monoclinic Ca2Au2MgZn3Ga2 [C2] by DFT-PBEsol (remark: doubtful: the cell and its end members may not have kept one structure) => alloy formation enthalpy from the I4mm parent compounds CaAuZn2Ga and CaAuMg2Ga -10.46 meV atom⁻¹
hexagonal SrTe (10-10) [P63/mmc], film thickness 8.0 Å by PBEsol+D3(BJ) => calculated lowest direct bandgap 1.968 eV [measured: bulk SrTe (Fm-3m): smallest direct gap = 3.6 eV (optical spectroscopy)]